Calculated properties

| compound | space group | system | measured | method | result |
|---|---|---|---|---|---|
| OsO<sub>2</sub> (osmium dioxide) | No. 14 | - | OsO2 (P42/mnm): volume 10.75 Å³/atom (diffraction) | r2SCAN | V/N 10.5 Å³ per atom |
| GaTeI | No. 14 | - | - | PBE | magnetization M 0.00 μB/atom |
| cubic elpasolite cesium lithium lanthanum bromide | - | - | - | HSE06 | calculated electronic band gap 5.39 eV |
| IrO<sub>3</sub> (iridium trioxide) | No. 167 | - | - | r²SCAN+rVV10 | enthalpy of formation -0.65 eV per atom |
| Bi<sub>2</sub>S<sub>11</sub> | No. 31 | ISPIN = 1 | - | r2SCAN | enthalpy of formation -0.10 eV per atom |
| AgBi<sub>2</sub>S<sub>3</sub>Cl | No. 11 | - | - | PBE | magnetization M 0.00 μB/atom |
| LiCa2Cd | Fm-3m | - | - | r2SCAN | V/N 29.0 Å³ per atom |
| VBr3 | C2/m | double counting: following, kelvin: 600 | - | PBEsol+DMFT at 600 K, paramagnetic | maximum single-axis long-lived local moment of the paramagnetic phase from DMFT 2.1 μ_B |
| VC (vanadium monocarbide) | No. 194 | - | VC (cubic face-centered, Fm-3m): formation enthalpy -24.1 kcal/mol | PBE | enthalpy of formation -0.43 eV per atom |
| Zr<sub>3</sub>As | No. 82 | - | - | r2SCAN | V/N 20.9 Å³ per atom |
| Ag<sub>2</sub>Ba<sub>3</sub>O<sub>6</sub> | No. 139 | - | - | r2SCAN | O p contribution to the DOS at the Fermi level 64 % |
| Y<sub>4</sub>Ge<sub>2</sub>BrCl<sub>3</sub> | No. 6 | - | - | HSE06 with spin-orbit coupling | calculated electronic band gap 0.43 eV |
| Lu<sub>3</sub>O<sub>3</sub>ICl<sub>2</sub> | No. 12 | - | - | r²SCAN+rVV10 | ρ 7.07 g/cc; energy above the lowest-energy combination of other phases 42 meV/atom; cohesive energy 6.18 eV per atom |
| MnTaWO<sub>6</sub> | No. 102 | - | - | r²SCAN+U | largest atomic magnetic moment 4.13 μ_B; spontaneous magnetization 0.00 T; energetic preference for ferromagnetism over the lowest-lying alternative ordering -31 meV per magnetic atom |
| Fe<sub>2</sub>IrP | No. 82 | - | - | r2SCAN | ρ 11.07 g/cc; energy above the lowest-energy combination of other phases 195 meV/atom; cohesive energy 5.16 eV per atom; Fermi-level density of states 0.50 per eV per atom |
| VCo<sub>2</sub>Ga<sub>5</sub> | No. 84 | transition: Néel | - | PBE linear response | Weiss temperature from linear-response exchange parameters 191 K; magnon band width W<sub>mag</sub> (linear-response method) 112 meV; spin-wave speed c from linear-response exchange parameters 20.4 km/s |
| CrP<sub>2</sub> (chromium diphosphide) | No. 12 | - | - | r²SCAN+rVV10 | enthalpy of formation -0.39 eV per atom |
| S<sub>2</sub>O<sub>7</sub>I<sub>3</sub>Cl<sub>3</sub> | No. 1 | - | - | HSE06 | calculated minimum vertical gap between the valence and conduction bands 3.07 eV |
| CrFe2SnGe2 | Amm2 | double counting: fixed, kelvin: 600 | - | PBEsol+DMFT at 600 K with a fixed double counting, paramagnetic | energy gap from paramagnetic DMFT 0.0 eV; long-time local moment from DMFT 1.5 μ_B; DMFT instantaneous local magnetic moment 2.48 μ_B |
| W2CoNiSi2 | Ama2 | no spin | - | r2SCAN | V/N 12.1 Å³ per atom |
| AgAlS2 | P3m1 | - | - | r2SCAN | enthalpy of formation -0.84 eV per atom |
| YPtSi | No. 194 | - | - | r2SCAN | enthalpy of formation -1.26 eV per atom |
| BaCoSe<sub>2</sub> | No. 15 | - | - | r²SCAN+rVV10 | ρ 5.49 g/cc; energy above the lowest-energy combination of other phases 65 meV/atom; cohesive energy 4.44 eV per atom |
| KNa<sub>2</sub>VO<sub>4</sub> | No. 40 | - | - | r2SCAN | V/N 15.2 Å³ per atom |
| AgInSiTe<sub>4</sub> | No. 82 | - | - | HSE06+D3 | magnetization M 0.00 μB/atom |
| CuVI<sub>3</sub> | No. 167 | - | - | PBE | V/N 30.0 Å³ per atom |
| chalcopyrite silver aluminum diselenide | - | - | band gap 2.5 eV | DD-r²SCANH with spin-orbit coupling | calculated electronic band gap 2.77 eV |
| Cs2CoF6 | I4/mmm | - | - | r2SCAN | largest atomic magnetic moment 0.81 μ_B; spontaneous magnetization 0.07 T |
| Th<sub>7</sub>Ru<sub>3</sub> | No. 186 | - | - | r2SCAN | G 23 GPa; Young's modulus E 64 GPa |
| Rb<sub>4</sub>I<sub>3</sub>Br | No. 221 | - | - | r²SCAN+rVV10 | enthalpy of formation -1.77 eV per atom |
| K<sub>2</sub>PdO<sub>2</sub> | No. 71 | - | - | r2SCAN | enthalpy of formation -1.20 eV per atom |
| LuMg<sub>2</sub>AlTe<sub>5</sub> | No. 164 | - | - | r²SCAN+rVV10 | ρ 5.51 g/cc; cohesive energy 3.72 eV per atom; Fermi-level density of states 0.079 per eV per atom |